First-principles data

We ran r2SCAN+D3(BJ)-ATM+SOC on HfTaAl [Ima2] (lattice parameters set to HfTaGa values) and found that its theoretical electronic band gap is 0.00 eV.
When Pb$_{2}$GeTe$_{2}$F$_{2}$ [P$\bar{4}$m2] is calculated with HSE06, the theoretical electronic band gap is 0.30 eV.
We ran PBEsol on Mg4ZnCdSe6 [P1] and found that its theoretical electronic band gap is 1.90 eV.
When Ca$_{4}$Si$_{2}$Se$_{7}$S [Pm] ((100) in-plane biaxial strain of +1.6%, no out-of-plane cell relaxation) is calculated with vdW-DF, the theoretical electronic band gap is 2.49 eV.
When MgCdInBi [Pmmm] (-2.4% uniaxial strain along [001], other dimensions held) is calculated with HSE06, the theoretical electronic band gap is 0.00 eV.
When Pd3TeS3Se2 [P3m1] is calculated with HSE06+D3(BJ), the theoretical electronic band gap is 0.00 eV.
When MgGa$_{2}$HfO$_{6}$ [R3] is calculated with WC, the theoretical electronic band gap is 3.42 eV.
When In$_{2}$Ga$_{2}$AsSb$_{3}$ [P$\bar{4}$m2] (lattice parameters set to In$_{2}$Al$_{2}$AsSb$_{3}$ values) is calculated with HSEsol, the theoretical electronic band gap is 0.30 eV.
When tetradymite (Bi2Te2S) [R-3m] is calculated with r2SCAN+rVV10+SOC, the theoretical electronic band gap is 0.28 eV. Measurements on Bi2Te2S (R-3m) find a band gap of 0.22 eV (polycrystal, from the Seebeck coefficient against temperature).
We ran HSE06 on TaNbW$_{2}$Mo$_{8}$ [P$\bar{1}$] and found that its theoretical electronic band gap is 0.00 eV.
We ran HSE06 on Sc3C [P63/mcm] (on the lattice of Sc3O) and found that its theoretical electronic band gap is 0.00 eV.
We ran HISS on Sc$_{3}$C$_{2}$ [R$\bar{3}$c] and found that its theoretical electronic band gap is 0.00 eV.
When KIrS$_{2}$ [P$\bar{3}$m1] (lattice parameters set to KIrSe$_{2}$ values) is calculated with HSE06, the theoretical electronic band gap is 2.20 eV.
We ran DD-RSH-CAM on GaAlN2 [R-3m] (at 16 GPa) and found that its theoretical electronic band gap is 4.90 eV.
When KGaC [P6$_{3}$/mmc] is calculated with SG4 (remark: doubtful: the gap is so narrow that the bands may be crossed or inverted), the theoretical electronic band gap is 0.04 eV.
We ran PBEsol on Na$_{3}$AgCl$_{3}$Br [Pm$\bar{3}$m] and found that its theoretical electronic band gap is 1.59 eV.
We ran HSE06 on Cs2SrSn2Se4 [C2/m] and found that its theoretical electronic band gap is 1.22 eV.
When SnSiGe2 [P-4m2] (-0.75% biaxial strain in the (001) plane) is calculated with WC (remark: doubtful: the gap is so narrow that the bands may be crossed or inverted), the theoretical electronic band gap is 0.02 eV.
We ran WC+SOC on TiIrPt [P63/mmc] and found that its theoretical electronic band gap is 0.00 eV.
When AlB$_{3}$N$_{4}$ [P$\bar{4}$m2] (+1.5% axial strain in the [110] direction) is calculated with DD-RSH-CAM, the theoretical electronic band gap is 5.47 eV.
We ran DD-RSH-CAM on KZnP [P6$_{3}$/mmc] (lattice parameters set to RbZnP values) and found that its theoretical electronic band gap is 1.41 eV.
When WMo$_{3}$S$_{6}$Te$_{2}$ [P3m1] is calculated with HSE06, the theoretical electronic band gap is 0.78 eV.
We ran LDA on Ga$_{2}$GeTe [I$\bar{4}$2d] (+3% equibiaxial strain in (001)) and found that its theoretical electronic band gap is 0.00 eV.
When cubic antiperovskite Mg$_{3}$NAs is calculated with MS-B86bl, the theoretical electronic band gap is 1.69 eV.
When chalcopyrite magnesium silicon arsenide [I$\bar{4}$2d] (+1.6% equibiaxial strain in (100)) is calculated with PBEsol, the theoretical electronic band gap is 1.15 eV. Experiment gives unstrained MgSiAs2 (I-42d) an optical gap of 1.83 eV (at an unstated temperature).
When Ca$_{3}$In$_{2}$Al [P4/mmm] is calculated with rev-vdW-DF2, the theoretical electronic band gap is 0.00 eV.
When CsVS3 [C2221] is calculated with M06-SX, the theoretical electronic band gap is 0.52 eV.
We ran LDA on Mg$_{5}$SSe$_{4}$ [Immm] and found that its theoretical electronic band gap is 1.66 eV.
We ran HSE06 on Li$_{2}$Ba$_{2}$ZrSeS$_{4}$ [C2/m] and found that its theoretical electronic band gap is 1.45 eV.
We ran HSE06 on Ga2Al3P4As [Imm2] and found that its theoretical electronic band gap is 2.18 eV.
When TlKHgTe [F$\bar{4}$3m] is calculated with BLYP, the theoretical electronic band gap is 1.32 eV.
We ran HSE06 on In$_{2}$PBi [I$\bar{4}$2d] and found that its theoretical electronic band gap is 0.00 eV.